Crystal; Symmetry; Functional; Remark; Volume per atom [Å3/atom]; experiment
Ga₄AlPN₄; No. 44; PBE; -; 13; -
GaInO₃; No. 148; MACE-MPA-0 (machine-learned potential); -; 12; GaInO3 (P63/mmc): volume 11.42 Å³/atom (diffraction)
SrRuO3; I4/mcm; SevenNet-0 (machine-learned potential); -; 13; SrRuO3 (Pnma): volume 12.08 Å³/atom (diffraction)
Hf₄ZrN₅; No. 71; rev-vdW-DF2; -; 12; -
In₃PAs₂; No. 44; LDA; -; 26; -
MgGe2ZnO4; Cmmm; MACE-MPA-0 (machine-learned potential); -; 12; -
Zr₅AlSn₃; No. 193; r2SCAN; -; 22; volume 21.16 Å³/atom (diffraction)
V₃MoO₈; No. 71; LDA; doubtful; 10; -
HfZr₂TiO₈; No. 82; PBE; -; 11; -
Ru₂Co₅Ge₂Si₂; No. 156; PBEsol; -; 12; -
HfTiSi₂; No. 31; PET-OMat-S (machine-learned potential); -; 16; -
HfZr₃Se₈; No. 21; LDA; -; 24; -